Simulation summary

formula & symmetry & system & method & remark & result & lab value \\
\hline
cubic PtZrSi & F$\bar{4}$3m, No. 216 & - & PBE & - & shear modulus (Hill average) 63.00 GPa; Young's modulus (Hill average) 166.4 GPa; elastic constant C11 219.8 GPa; elastic constant C12 122.2 GPa; elastic constant C44 74.73 GPa & - \\
rhombohedral In$_{2}$Sc$_{2}$YN$_{5}$ & R$\bar{3}$m, No. 166 & -2% [1$\bar{1}$00] uniaxial strain & PW91 & - & theoretical band gap 1.21 eV & - \\
trigonal GeBi$_{2}$Sb$_{2}$Te$_{7}$ & P$\bar{3}$m1, No. 164 & +1% isotropic strain within the (0001) plane & rev-vdW-DF2 & - & strain normal to the (0001) plane -1.096 % & - \\
perovskite MoNaO$_{3}$ & - & - & CHGNet 0.3.0 (machine-learned potential) & - & volume 12.3 Å³ per atom & - \\
orthorhombic La$_{3}$Si$_{2}$N$_{3}$O$_{4}$ & Immm, No. 71 & +0.75% isotropic strain within the (001) plane & vdW-DF-cx & - & hole mass (harmonic mean over directions) 1.693 m_e; energy relative to the unstrained cell 1.179 meV/atom; mean in-plane stress, positive in tension 2.085 GPa & - \\
In2HfZrSi2 & P-3m1 & - & WC & - & density of states within about 0.2 eV of the Fermi level 0.752 states/eV per atom & - \\
BaTiO3 & Amm2 & at 4 GPa & revPBE & - & theoretical band gap 2.25 eV & BaTiO3 (P4mm): band gap = 3.2 eV (undoped) \\
cubic AuNi$_{7}$ & Fm$\bar{3}$m, No. 225 & - & PBEsol & - & formation energy 0.08 eV per atom & - \\
monoclinic WSnO$_{5}$ & Pm, No. 6 & - & PBEsol & - & theoretical band gap 0.31 eV & - \\
ZrSiO4 & Cmmm & - & PBE+U & - & volume 10.5 Å³ per atom & ZrSiO4 (I41/amd): volume = 10.90 Å³/atom (diffraction) \\
trigonal GaBP$_{2}$ & P3m1, No. 156 & (0001) biaxial strain, ε$_{∥}$ = +1.6%, ε$_{⊥}$ = 0 & PBEsol & - & mean electron effective mass 0.33 electron masses & - \\
C & - & sheet, +3% uniaxial strain along a shortest lattice vector & PET-MAD-S 1.6 (machine-learned potential) & without LO-TO splitting & highest zone-center phonon frequency 1340 cm⁻¹ & - \\
ZrTaSiPt & Pmmm & at 12 GPa & PBE & - & volume 16.1 Å³ per atom & - \\
cubic GaPb & Pm$\bar{3}$m, No. 221 & - & PET-MAD-S 1.6 (machine-learned potential) & - & formation energy 0.19 eV per atom & - \\
tetragonal Sn$_{2}$Zr$_{3}$Ca$_{3}$C$_{2}$ & P$\bar{4}$m2, No. 115 & +1% isotropic strain within the (100) plane & PBEsol & - & lattice constant c 9.463 Å; density 5.212 g/cm³; mean distance to the nearest neighbour 2.512 Å; shortest distance from C to its first shell of neighbours 2.221 Å; longest distance from C to its first shell of neighbours 2.510 Å; strain normal to the (100) plane -0.402 % & - \\
monoclinic AsNiSe$_{3}$ & C2/m, No. 12 & pressure: 4.5 GPa & r2SCAN+rVV10 & - & volume 19.4 Å³ per atom & - \\
tetragonal AgRbCl$_{2}$ & P4/mmm, No. 123 & - & vdW-DF & - & formation energy -1.47 eV per atom & - \\
monoclinic NbTaScYO$_{8}$ & P2, No. 3 & - & r²SCAN & - & mean electron effective mass 2.25 electron masses & - \\
monoclinic ordered Ta$_{0.6}$Nb$_{0.4}$C & C2/m, No. 12 & (001) biaxial strain, ε$_{∥}$ = +2%, ε$_{⊥}$ = 0 & MACE-MPA-0 (machine-learned potential) & - & energy relative to the unstrained cell 22.89 meV/atom; mean in-plane stress, positive in tension 15.33 GPa & - \\
rhombohedral Sc$_{3}$InO$_{6}$ & R3, No. 146 & - & LDA & doubtful & hole mass (harmonic mean over directions) 2.383 m_e & - \\
HfSTe & - & sheet & PBEsol+SOC & - & work function 5.22 eV & - \\
tetragonal ordered Ge$_{0.25}$Si$_{0.75}$ & P$\bar{4}$m2, No. 115 & +2% isotropic strain within the (100) plane & GFN1-xTB (tight binding) & doubtful: the gap is so narrow that the bands may be crossed or inverted & theoretical smallest direct gap 0.340 eV & - \\
TiSiO4 & Cmmm & +1% biaxial strain in the (001) plane & rigid-ion Morse (force field) & - & volume 9.5 Å³ per atom & - \\
L12 YPt3 & Pm-3m & - & PBEsol & - & density of states within about 0.2 eV of the Fermi level 0.684 states/eV per atom; mean Fermi velocity 4.060 10⁵ m/s & - \\
FeCo6Ni5 & P3m1 & - & r²SCAN & - & net magnetic moment 1.45 μB per atom & - \\
trigonal ordered Zr$_{0.5}$Ti$_{0.5}$O$_{2}$ & P$\bar{3}$m1, No. 164 & - & LAK & doubtful: it includes the strain energy of another functional's geometry & formation energy -3.30 eV per atom & ZrTiO4 (Pbcn): formation enthalpy = -2024.1 kJ/mol (298 K) \\
BaSrPI & R3m & - & PET-OMAD-S (machine-learned potential) & - & volume 36.0 Å³ per atom & - \\
IrO$_{2}$ & - & sheet, under an in-plane biaxial strain of +0.5% & MACE-MPA-0 (machine-learned potential) & - & energy relative to the unstrained cell 0.645 meV/atom; mean in-plane stress, positive in tension 0.726 N/m & - \\
RbCrNb2O7 & Pmc21 & - & PBE+U & - & lattice constant a 11.07 Å; lattice constant b 5.196 Å; lattice constant c 5.438 Å & - \\
rhombohedral ordered GaP$_{0.2}$As$_{0.8}$ & R3m, No. 160 & - & SevenNet-l3i5 (machine-learned potential) & - & shear modulus (Hill average) 31.34 GPa; Young's modulus (Hill average) 80.54 GPa; elastic constant C11 109.5 GPa; elastic constant C12 42.58 GPa; elastic constant C13 35.40 GPa; elastic constant C33 116.6 GPa & - \\
tetragonal Hf$_{2}$PbBaO$_{6}$ & P4/mmm, No. 123 & - & HSE06@PBE & - & theoretical smallest direct gap 4.939 eV & - \\
Sb$_{2}$O$_{2}$ClBr & - & sheet & PBEsol & - & mean distance to the nearest neighbour 2.498 Å; height between the outermost atoms 5.576 Å; lattice constant a 3.757 Å; lattice constant b 7.506 Å; mean distance from the Sb site to its 4 nearest neighbours 2.241 Å & - \\